compound; space group; system; theory; remark; magnetic moment per atom [Bohr magnetons per atom]; expt.
NbRuFe4; No. 216; -; TPSS; -; 1.37; -
Mn6ZnGaSn4; P6/mmm; -; rMS-RPBEl; -; 1.34; -
AgMnO2; No. 12; under biaxial strain of -2% in the (100) plane; LDA; not the ground state; 0.98; -
BaOsRuO6; No. 149; -; PBEsol+SOC; -; 0.00; -
Mn2CoGe; No. 216; -; HISS; doubtful: the run may have ended in a false, metastable or unconverged electronic or spin state; 2.27; saturation moment per atom 0.7475 μB (polycrystal, 5 K, SQUID)
Fe2Co; I4/mmm; at 8 GPa; OFR2; -; 2.33; -
Li2CuNi5; No. 139; -; GGA-PBEsol; -; 0.17; -
NiGa2O4; No. 164; -; HSE06; -; 0.29; -
Ni2Li; No. 164; -; HSE06; doubtful; 0.47; -
CoTiNi2N; No. 123; -; GGA-PBEsol; doubtful; 0.12; -
La6MnZnN2; No. 139; -; PBEsol+SOC; -; 0.35; -
Hf3VN4; No. 47; -; PBEsol+SOC; doubtful: the run may have ended in a false, metastable or unconverged electronic or spin state; 0.00; -
ilmenite-type MnNiO3; -; ε_biax = -3% in the (0001) plane, all other strains zero; vdW-DF-cx; -; 0.20; unstrained MnNiO3 (R-3): saturation moment per atom 0.152 μB (0 K)
Co4Ni6CuAg; I4/mmm; -; GGA-PBEsol; -; 0.86; -
MnFe2Pt3; P4/mmm; -; HSE06; not the ground state; 2.10; -
MnRh2Al3; No. 123; under biaxial strain of -1.5% in the (001) plane; LDA (VWN); -; 0.37; -
Sr2LuFeO6; No. 225; -; HSE06; not the ground state; 0.30; -
LuMnNO; No. 123; -; r²SCAN+SOC; not the ground state; 1.23; -
ZrVO4; No. 7; -; PBEsol+SOC; -; 0.17; -
Sc3Co; No. 194; lattice fixed to that of Sc3Sn; GGA-PBEsol; -; 0.02; -
Cu2FeGeSe4; I-42m; -; HSE06; -; 0.00; -
antiperovskite Co3MgC; Pm-3m; -; HSE06; -; 1.04; -
Ba2Er2O5; No. 12; ε_biax = +2.25% in the (010) plane, all other strains zero; GGA-PBEsol; -; 0.67; -
Co2CuAl; No. 69; -; PBEsol+SOC; -; 0.52; -